1. Cd5Se2Te3 [Cm]: PBEsol formation energy -0.44 eV per atom
2. AlIn₅P₆ [P-4m2], -2.4% uniaxial strain along [001]: PBE calculated smallest direct gap 0.849 eV
3. PbSnF2Br2 [P4mm]: LDA volume 20.3 Å³ per atom
4. MoTiSe₃Te, 2D form, on the lattice of WMoSe3Te: PBEsol mean distance to the nearest neighbour 2.544 Å, height between the outermost atoms 3.575 Å, mean distance from the Ti site to its 6 nearest neighbours 2.560 Å
5. monoclinic WO3 [P21/c], +0.8% biaxial strain in the (001) plane: PET-OMat-S (machine-learned potential) (remark: doubtful) energy relative to the unstrained cell 2.801 meV/atom, mean in-plane stress, positive in tension 3.450 GPa
6. ZrSSe, 2D form, +1.5% biaxial strain in its plane: r2SCAN calculated smallest direct gap 1.641 eV
7. CaMgCl₄, 2D form: PBE+D3(BJ) (remark: doubtful) lowest optical phonon at the zone centre (negative if imaginary) 62.37 cm⁻¹
8. Ni₂PtPdO₄ [C2/m]: PBEsol density of states within about 0.2 eV of the Fermi level 0.662 states/eV per atom
9. V₂HfN₃ [P-3m1]: PBEsol formation energy -1.40 eV per atom
10. TiWO₄ [P-6m2]: PBE+D3(BJ) formation energy -2.19 eV per atom
11. Sn2Ge5Si [P3m1], +2.25% uniaxial strain along [0001]: PBEsol lattice constant a 4.131 Å, lattice constant c 13.89 Å, density 5.083 g/cm³, mean distance to the nearest neighbour 2.505 Å, shortest distance from Ge to its first shell of neighbours 2.449 Å, longest distance from Ge to its first shell of neighbours 2.698 Å
12. PdPtSi₂ [Pmn2₁]: SCAN density of states within about 0.2 eV of the Fermi level 0.251 states/eV per atom
13. In₂W₂PC [Amm2], on the lattice of W2In2BC: PBEsol (remark: doubtful: the k-mesh, or the interpolation on it, may be too coarse) density of states within about 0.2 eV of the Fermi level 0.457 states/eV per atom
14. WSiC₂ [I-42d]: r2SCAN (remark: doubtful: it includes the strain energy of another functional's geometry) formation energy 0.40 eV per atom
15. ZrSiS [P4/nmm], +1.6% uniaxial strain along [100]: r2SCAN (remark: doubtful: differences from other cells or methods may come from unequal k-meshes, smearings or other settings) lowest optical phonon at the zone centre (negative if imaginary) 128.1 cm⁻¹
16. cubic perovskite SnBaO₃, +1% uniaxial strain along [001]: CHGNet 0.3.0+D3(BJ) (machine-learned potential) energy relative to the unstrained cell 0.858 meV/atom, uniaxial stress, positive in tension 1.904 GPa
17. SnIn₂BaO₆ [P4/mmm]: PBEsol formation energy -1.37 eV per atom
18. rock-salt PbTe [Fm-3m], -2% biaxial strain in the (001) plane: PBEsol volume 32.2 Å³ per atom [observed: unstrained PbTe (Fm-3m): volume 33.60 Å³/atom (diffraction)]
19. PtIrMo₄Nb₂ [Pm], +1.6% uniaxial strain along [010], other dimensions held: PBEsol density of states within about 0.2 eV of the Fermi level 1.138 states/eV per atom
20. Ti₂SrBaO₆ [P4/mmm], +3.6% biaxial strain in the (110) plane: PBEsol hole mass (harmonic mean over directions) 1.168 m_e, energy relative to the unstrained cell 30.86 meV/atom, mean in-plane stress, positive in tension 10.73 GPa
21. Zn2SSe [P3m1], -1.5% uniaxial strain along [11-20]: Stillinger-Weber (force field) lowest optical phonon at the zone centre (negative if imaginary) 97.54 cm⁻¹
22. TaZrSi₂ [P2₁/m], -1.6% uniaxial strain along [001]: PBEsol longest distance from Ta to its first shell of neighbours 2.771 Å, mean transverse strain 0.499 %
23. Al₆P₅As [P3m1], -1% biaxial strain in the (0001) plane: AM05 calculated band gap 1.11 eV
24. rock-salt ZrC: PBE volume 13.0 Å³ per atom [observed: volume 12.98 Å³/atom (298 K, diffraction)]